Calculated properties

Compound; Symmetry; measured; Functional; V/N [Å³ per atom]
Li6Dy4S9; R3m; -; DFT-r2SCAN; 19.9
Rb2TlReO6; Fm-3m; -; DFT-r2SCAN; 14.3
Pd2AgGa; Cmcm; -; DFT-r2SCAN; 15.2
KTcTlH9; R3; -; DFT-r2SCAN; 14.4
Li2RuTe2; P-3m1; -; r²SCAN+rVV10; 20.0
Mn9Be4Al3; I4/mmm; -; DFT-r2SCAN; 12.1
LiCa9; R-3m; -; DFT-r2SCAN; 41.5
double perovskite strontium iron molybdenum oxide; I4/m; Sr2FeMoO6 (I4/mmm): volume 12.28 Å³/atom (diffraction); r²SCAN+U; 12.3
Th3SnGe; Cmmm; -; DFT-r2SCAN; 28.6
Mn3Rh4Al; P4/mmm; -; DFT-r2SCAN; 13.8
Sr3Ni2O6; C2/m; -; r²SCAN+U; 13.2
Fr3AlCl6; Pbcm; -; r²SCAN+rVV10; 32.6